tetragonal ScPd2Sb (I4/mmm)
functional: mBEEF
remark: doubtful: it relaxed to a cell whose proportions differ from the given one's by over 8%
E_f: -0.96 eV atom⁻¹

rhombohedral Na2PbHgCl6 (R3)
functional: GGA-PBEsol
low-frequency dielectric constant: 12.4

monoclinic Sn5SiGe2 (Cm)
functional: r²SCAN
cell volume per atom: 29.9 Å^3/atom

tetragonal LiSrP (P4/nmm)
functional: SOGGA
E_f: -0.96 eV atom⁻¹

TiReSi (P-62m)
functional: TPSS
cell volume per atom: 14.2 Å^3/atom

Ca3In6Bi2Sb (C2/m)
functional: HSE
density of electronic states g(E) within roughly 0.4 eV on either side of the Fermi level: 0.369 states/eV per atom
enthalpy of mixing ΔH_mix from the P4/mmm end members CaIn2Bi and CaIn2Sb: 0.348 meV per atom

trigonal CaMgAu2In2 (P-3m1), fixed SrMgAu2In2 cell
functional: GGA-PBEsol
minimum optical phonon frequency ω_min at the Γ point (imaginary modes negative): 26.32 1/cm

orthorhombic CsMgZn3As3 (Pmm2), fixed CsCdZn3As3 cell
functional: GGA-PBEsol
minimum optical phonon frequency ω_min at the Γ point (imaginary modes negative): -49.92 1/cm

orthorhombic ZnCd2Se3 (I212121)
functional: PET-OMat-S (machine-learned potential)
enthalpy of mixing ΔH_mix from the P6222 end members ZnSe and CdSe: 10.65 meV per atom

orthorhombic YNi2SiP (Fmm2)
functional: BLYP
cell volume per atom: 15.3 Å^3/atom

tetragonal Ag2ZnPbS4 (I-4), (001) biaxial strain, ε = -1%
functional: PET-OMat-S (machine-learned potential)
remark: without LO-TO splitting
highest optical phonon frequency at Γ: 278 1/cm

rhombohedral CdGaSbSe (R3m), (0001) biaxial strain, ε = -1%
functional: MS-PBEl
strain energy E_s: 1.783 meV per atom
average in-plane stress (tensile positive): -0.972 GPa

orthorhombic ZnCd4SSe4 (Imm2)
functional: PET-MAD-S 1.6 (machine-learned potential)
E_f: -0.79 eV atom⁻¹

hexagonal ScZrPd4Ga2 (P-6m2)
functional: mBEEF
density of electronic states g(E) within roughly 0.2 eV on either side of the Fermi level: 0.607 states/eV per atom

tetragonal CaZn2AlSi (I-4m2)
functional: SevenNet-0 (machine-learned potential)
remark: without LO-TO splitting
highest optical phonon frequency at Γ: 237 1/cm

MoP (P63/mmc)
functional: HSE
remark: without LO-TO splitting
highest optical phonon frequency at Γ: 466 1/cm
measured: MoP (P-6m2): highest zone-centre phonon 409 cm⁻¹ (single crystal, Raman at room temperature)

monoclinic ScOI (C2/m)
functional: r2SCAN+D3(BJ)-ATM
calculated E_gap: 2.32 eV

hexagonal SrRhSb (P63/mmc)
functional: PET-OMAD-S (machine-learned potential)
bulk modulus: 65 GPa

AlMo4 (I4/m)
functional: PET-MAD-S 1.6 (machine-learned potential)
minimum optical phonon frequency ω_min at the Γ point (imaginary modes negative): 163.6 1/cm

tetragonal RuRh2Pt (I-4m2)
functional: HSEsol
density of electronic states g(E) within roughly 0.2 eV on either side of the Fermi level: 0.855 states/eV per atom
avg. Fermi velocity v_F: 5.992 10⁵ m/s

rhombohedral Ga5N2P3 (R3m)
functional: r2SCAN+D3(BJ)
E_f: -0.34 eV atom⁻¹

Cu4SSeTe2 (P3m1), +1% biaxial strain in the (10-10) plane
functional: r²SCAN
remark: without LO-TO splitting
highest optical phonon frequency at Γ: 271 1/cm

orthorhombic BeZnS2 (Pmc21)
functional: HSEsol
calculated E_gap: 4.24 eV

monoclinic In3Al2GaN6 (C2/m)
functional: HSE
remark: without LO-TO splitting
highest optical phonon frequency at Γ: 637 1/cm

monoclinic Cs4SiGeS6 (Cm)
functional: r2SCAN+D3(BJ)-ATM
remark: doubtful
effective mass of electrons: 2.00 m0

rhombohedral Al2CO (R-3m), (11-20) biaxial strain, ε = +2%
functional: M06
calculated lowest direct bandgap: 2.388 eV

YSc2AlN4 (R-3m), +1.6% biaxial strain in the (10-10) plane, other dimensions held
functional: PET-OMat-S (machine-learned potential)
minimum optical phonon frequency ω_min at the Γ point (imaginary modes negative): 112.1 1/cm

tetragonal NiIn2 (I4/mcm)
functional: r²SCAN
minimum optical phonon frequency ω_min at the Γ point (imaginary modes negative): 72.09 1/cm

orthorhombic InGaZnO4 (Imma)
functional: optB88-vdW+U
cell volume per atom: 11.6 Å^3/atom

trigonal NaInTiF6 (P312)
functional: HSE
bulk modulus: 21 GPa

triclinic Cd6Se2TeS3 (P1)
functional: GGA-PBEsol
transverse elastic wave velocity in the polycrystal: 1.734 km s⁻¹
θ_D from the mean sound velocity: 193.3 K

monoclinic MgTiF6 (C2/m)
functional: HSE
remark: doubtful
effective mass of electrons: 6.22 m0